{"compound": "tetragonal Fe7CuC2", "space_group": "P4/mmm", "method": "PET-OMat-S (machine-learned potential)", "remark": "without LO-TO splitting", "highest phonon wavenumber at q = 0 (without LO–TO splitting) [cm⁻¹]": 694}
{"compound": "monoclinic Hf2SiN4", "space_group": "Pm", "method": "PET-OMAD-S (machine-learned potential)", "remark": "without LO-TO splitting", "highest phonon wavenumber at q = 0 (without LO–TO splitting) [cm⁻¹]": 941}
{"compound": "hexagonal SnIn2CdO6", "space_group": "P-6m2", "method": "SevenNet-l3i5 (machine-learned potential)", "remark": "without LO-TO splitting", "highest phonon wavenumber at q = 0 (without LO–TO splitting) [cm⁻¹]": 640}
{"compound": "zinc-blende Si0.5Ge0.5", "system": "under biaxial strain of -0.8% in the (110) plane", "experimental value": "Si0.5Ge0.5 (diamond-type random alloy, Fd-3m): highest zone-centre phonon 490 cm⁻¹ (film, 300 K, Raman scattering)", "method": "GGA-PBE", "remark": "without LO-TO splitting", "highest phonon wavenumber at q = 0 (without LO–TO splitting) [cm⁻¹]": 404}
{"compound": "rhombohedral ordered MnS0.5Te0.5", "space_group": "R-3m", "method": "PET-OMat-S (machine-learned potential)", "remark": "not the ground state; without LO-TO splitting", "highest phonon wavenumber at q = 0 (without LO–TO splitting) [cm⁻¹]": 233}
{"compound": "monoclinic NbCl5", "space_group": "P21/c", "method": "PBE+D3(BJ)", "remark": "without LO-TO splitting", "highest phonon wavenumber at q = 0 (without LO–TO splitting) [cm⁻¹]": 436}
{"compound": "TiC3O8", "space_group": "C2", "method": "SevenNet-l3i5+D3(BJ) (machine-learned potential)", "remark": "without LO-TO splitting", "highest phonon wavenumber at q = 0 (without LO–TO splitting) [cm⁻¹]": 1175}
{"compound": "rhombohedral TiBi2MgS6", "space_group": "R3", "method": "GGA-PBEsol", "remark": "without LO-TO splitting", "highest phonon wavenumber at q = 0 (without LO–TO splitting) [cm⁻¹]": 342}
{"compound": "cubic Ga3Zr", "space_group": "Pm-3m", "method": "DFT-LDA", "remark": "without LO-TO splitting", "highest phonon wavenumber at q = 0 (without LO–TO splitting) [cm⁻¹]": 235}
{"compound": "greenockite (CdS)", "system": "under biaxial strain of -1% in the (0001) plane", "experimental value": "CdS (F-43m): highest zone-centre phonon 246 cm⁻¹ (film, 4.1 nm, 100 K, in situ resonant Raman)", "method": "GGA-PBEsol", "remark": "without LO-TO splitting", "highest phonon wavenumber at q = 0 (without LO–TO splitting) [cm⁻¹]": 301}
{"compound": "orthorhombic ordered Si0.1Ge0.9", "space_group": "Imm2", "method": "GFN1-xTB (tight binding)", "remark": "without LO-TO splitting", "highest phonon wavenumber at q = 0 (without LO–TO splitting) [cm⁻¹]": 308}
{"compound": "lonsdaleite Si", "experimental value": "highest zone-centre phonon 516 cm⁻¹ (4-layer polytype, powder, Raman at room temperature)", "method": "SCC-DFTB (tight binding)", "remark": "without LO-TO splitting", "highest phonon wavenumber at q = 0 (without LO–TO splitting) [cm⁻¹]": 508}
{"compound": "layered hexagonal AlN", "experimental value": "AlN (F-43m): highest zone-centre phonon 646 cm⁻¹ (film, infrared spectroscopic ellipsometry)", "method": "GGA-PBEsol", "remark": "without LO-TO splitting", "highest phonon wavenumber at q = 0 (without LO–TO splitting) [cm⁻¹]": 688}
{"compound": "tetragonal ordered Hg0.75Zn0.25Te", "space_group": "P-4m2", "system": "under biaxial strain of -1.2% in the (001) plane", "method": "Stillinger-Weber (force field)", "remark": "without LO-TO splitting", "highest phonon wavenumber at q = 0 (without LO–TO splitting) [cm⁻¹]": 259}
{"compound": "cubic CuAgPd2", "space_group": "Fm-3m", "method": "EAM (force field)", "remark": "without LO-TO splitting", "highest phonon wavenumber at q = 0 (without LO–TO splitting) [cm⁻¹]": 186}
{"compound": "cubic ScY3P4", "space_group": "Pm-3m", "method": "PET-MAD-S 1.6 (machine-learned potential)", "remark": "without LO-TO splitting", "highest phonon wavenumber at q = 0 (without LO–TO splitting) [cm⁻¹]": 289}
{"compound": "monoclinic ZrGeSiN4", "space_group": "Cm", "method": "GGA-PBEsol", "remark": "without LO-TO splitting", "highest phonon wavenumber at q = 0 (without LO–TO splitting) [cm⁻¹]": 958}
{"compound": "tetragonal ordered Sr0.5Ca0.5PbSe3", "space_group": "I-42m", "method": "MACE-MPA-0 (machine-learned potential)", "remark": "without LO-TO splitting", "highest phonon wavenumber at q = 0 (without LO–TO splitting) [cm⁻¹]": 262}
{"compound": "orthorhombic ordered W0.5Mo0.5", "space_group": "Cmmm", "method": "GGA-PBEsol", "remark": "without LO-TO splitting", "highest phonon wavenumber at q = 0 (without LO–TO splitting) [cm⁻¹]": 252}
{"compound": "skutterudite IrSb3", "system": "under uniaxial strain of -0.8% in the [111] direction", "method": "r2SCAN meta-GGA", "remark": "without LO-TO splitting", "highest phonon wavenumber at q = 0 (without LO–TO splitting) [cm⁻¹]": 212}
{"compound": "hexagonal ordered NiAs0.5Sb0.5", "space_group": "P-6m2", "system": "at 4 GPa", "method": "MACE-MPA-0 (machine-learned potential)", "remark": "without LO-TO splitting", "highest phonon wavenumber at q = 0 (without LO–TO splitting) [cm⁻¹]": 283}
{"compound": "tetragonal PbZrSr2O6", "space_group": "P4/mmm", "system": "in the unit cell of Ba2ZrPbO6", "method": "DFT-LDA", "remark": "without LO-TO splitting", "highest phonon wavenumber at q = 0 (without LO–TO splitting) [cm⁻¹]": 761}
{"compound": "orthorhombic PtTiSi", "space_group": "Pnma", "system": "in the unit cell of ZrPtSi", "method": "PET-MAD-S 1.6 (machine-learned potential)", "remark": "without LO-TO splitting", "highest phonon wavenumber at q = 0 (without LO–TO splitting) [cm⁻¹]": 382}
{"compound": "tetragonal VKO2S", "space_group": "P4mm", "method": "PET-OMat-S (machine-learned potential)", "remark": "without LO-TO splitting", "highest phonon wavenumber at q = 0 (without LO–TO splitting) [cm⁻¹]": 511}